crystal & space group & case & functional & remark & result & experiment \\
\hline
hcp Cu & P63/mmc, hexagonal & (11-20) biaxial strain, ε_∥ = +2.4%, ε_⊥ = 0 & PBE & doubtful & strain-induced change in total energy 12.26 meV/atom & - \\
orthorhombic CoNiSn2 & Pmm2, orthorhombic & +2.4% axial strain in the [100] direction & LDA & - & DOS within ~0.2 eV of E_F 0.662 states/eV per atom; Fermi velocity averaged over the Fermi surface 2.794 10⁵ m/s; spin polarisation of the electronic states near the Fermi level -44.31 %; largest single-site spin moment (m_max) 0.300 μ_B & - \\
tetragonal Bi2O2S & I4/mmm, tetragonal & - & LDA & - & enthalpy of formation -1.25 eV/atom & - \\
trigonal Al4SeS3 & P3m1, trigonal & lattice fixed to that of Ga4SeS3 & PBEsol & - & directional harmonic mean hole mass ⟨1/m_h*⟩⁻¹ 0.482 m_0 & - \\
Li4H3O3I & P21/m & - & PBE & - & calculated E_g 4.36 eV & - \\
tetragonal SrCaAl2O6 & P4/mmm, tetragonal & uniaxial [001] strain of +1.5%, laterally clamped & PBE & - & DOS within ~0.2 eV of E_F 0.647 states/eV per atom; strain-induced change in total energy 1.846 meV/atom; stress along the uniaxial loading direction (positive for tension) 3.793 GPa & - \\
rutile GeO2 & P42/mnm, tetragonal & - & PBEsol & doubtful & energy relative to the P6222 phase -213.7 meV/atom & - \\
cubic PtFe & Pm-3m, cubic & - & MS2 & not the ground state & magnetic moment 1.72 μB/atom & PtFe (L1_0, P4/mmm): saturation moment per atom = 1.7 μB (approximate value, magnetometry) \\
hexagonal Be & P63/mmc, hexagonal & - & PBEsol & - & unit cell dimension a 2.257 angstrom; length of lattice vector c 3.562 angstrom; mass per unit volume 1.905 g/cm3; average nearest-neighbour interatomic distance 2.207 angstrom; shortest distance between beryllium and a neighbouring atom 2.207 angstrom & a = 2.29 Å (hexagonal), density = 1.8 g/cm³ (hcp, 293 K) \\
hexagonal WS2 & P63/mmc, hexagonal & (0001) biaxial strain, ε = -1.2% & GFN1-xTB (tight binding) & - & strain-induced change in total energy 3.775 meV/atom; half-trace of the in-plane stress tensor (compression negative) -3.012 GPa & - \\
hexagonal AgCl & P63/mmc, hexagonal & - & MACE-MPA-0+D3(BJ) (machine-learned potential) & - & E − E_rocksalt 48.15 meV/atom & - \\
rhombohedral La2PbSnO6 & R-3, rhombohedral & (0001) biaxial strain, ε = +1% & PBEsol & - & unit cell dimension a 6.214 angstrom; length of lattice vector c 14.43 angstrom; mass per unit volume 7.222 g/cm3; average nearest-neighbour interatomic distance 2.191 angstrom; shortest Sn–neighbor distance in the first coordination shell 2.093 angstrom; maximum distance from Sn to its first-shell neighbors 2.093 angstrom & - \\
rhombohedral La2PtPdBi2 & R3m, rhombohedral & - & PBEsol & - & mass per unit volume 10.29 g/cm3; average nearest-neighbour interatomic distance 2.956 angstrom; unit cell dimension a 4.846 angstrom; length of lattice vector c 23.73 angstrom; average distance from the La site to its 4 nearest neighbors 2.967 angstrom & - \\
tetragonal Na4PtO4 & I4/m, tetragonal & - & r2SCAN & doubtful: it includes the strain energy of another functional's geometry & enthalpy of formation -1.32 eV/atom & - \\
orthorhombic NbReMo2Se8 & Imm2, orthorhombic & - & GFN1-xTB (tight binding) & doubtful: it relaxed to a cell whose proportions differ from the given one's by over 8% & directional harmonic mean hole mass ⟨1/m_h*⟩⁻¹ 0.308 m_0; VRH shear modulus G 24.72 GPa; Young's modulus (Voigt–Reuss–Hill average) 63.46 GPa; Poisson's ratio ν_H in the Hill approximation 0.284 & - \\
monoclinic Na3BN2 & P21/c, monoclinic & (100) biaxial strain, ε_∥ = +1.6%, ε_⊥ = 0 & r2SCAN & - & average nearest-neighbour interatomic distance 1.904 angstrom; shortest N–neighbor distance in the first coordination shell 1.349 angstrom; maximum distance from N to its first-shell neighbors 1.351 angstrom & - \\
orthorhombic Cd4Zn3S7 & Imm2, orthorhombic & - & Stillinger-Weber (force field) & - & lowest q = 0 optical phonon frequency ν_opt (minus sign if imaginary) 58.43 cm-1 & - \\
hexagonal Ta2NbN3 & P-6, hexagonal & (10-10) biaxial strain, ε = -0.75% & SevenNet-l3i5 (machine-learned potential) & - & strain-induced change in total energy 1.798 meV/atom; half-trace of the in-plane stress tensor (compression negative) -3.275 GPa & - \\
monoclinic Hf4ZrW3C8 & Cm, monoclinic & (001) biaxial strain, ε_∥ = +2.4%, ε_⊥ = 0 & PBEsol & - & DOS within ~0.4 eV of E_F 0.271 states/eV per atom; half-trace of the in-plane stress tensor (compression negative) 15.55 GPa & - \\
tetragonal InGa2AlP4 & P-4m2, tetragonal & - & HSE06 & - & calculated E_g 2.12 eV & - \\
rhombohedral InAlO3 & R3m, rhombohedral & lattice fixed to that of GaAlO3 & PBEsol & - & average nearest-neighbour interatomic distance 1.884 angstrom; d_avg (In site to first-shell neighbours) 2.052 angstrom & - \\
sulvanite-type Cu3NbTe4 & - & - & LDA & - & enthalpy of formation -0.26 eV/atom & - \\
orthorhombic BaCaSn2O6 & Amm2, orthorhombic & - & SevenNet-0 (machine-learned potential) & - & enthalpy of formation -2.19 eV/atom & - \\
rhombohedral Li7NbO6 & R3, rhombohedral & (10-10) biaxial strain, ε = +3% & PBEsol & - & strain-induced change in total energy 8.412 meV/atom; half-trace of the in-plane stress tensor (compression negative) 5.200 GPa & - \\
tetragonal PbCuO2 & P4/nmm, tetragonal & (001) biaxial strain, ε = +1.6% & SCAN & - & DOS within ~0.2 eV of E_F 0.250 states/eV per atom & - \\
monoclinic HfZrS2Se2 & Pm, monoclinic & - & LDA & without LO-TO splitting & top zone-centre optical mode 313 cm-1 & - \\
tetragonal YTaO4 & P-4m2, tetragonal & - & HSE06 & - & calculated direct band gap 4.194 eV & YTaO4 (C2/c): optical gap = 5.0 eV (single crystal, absorption edge from Tauc plots of polarized transmittance) \\
orthorhombic Ru2IrCuAl4 & Pmmm, orthorhombic & - & PBE & - & DOS within ~0.2 eV of E_F 0.291 states/eV per atom & - \\
trigonal Nb2Te & P-3m1, trigonal & - & r2SCAN & - & DOS within ~0.2 eV of E_F 0.896 states/eV per atom & - \\
orthorhombic ZrTiMo2Si4 & Pmm2, orthorhombic & -1% axial strain in the [001] direction & LDA (VWN) & - & DOS within ~0.2 eV of E_F 0.604 states/eV per atom & - \\
orthorhombic WTa3O8 & Pmmm, orthorhombic & - & PET-OMat-S (machine-learned potential) & - & lowest q = 0 optical phonon frequency ν_opt (minus sign if imaginary) 45.26 cm-1 & - \\
rhombohedral Rb4Mg3MnF12 & R-3m, rhombohedral & - & PBE+U & - & largest single-site spin moment (m_max) 4.680 μ_B & - \\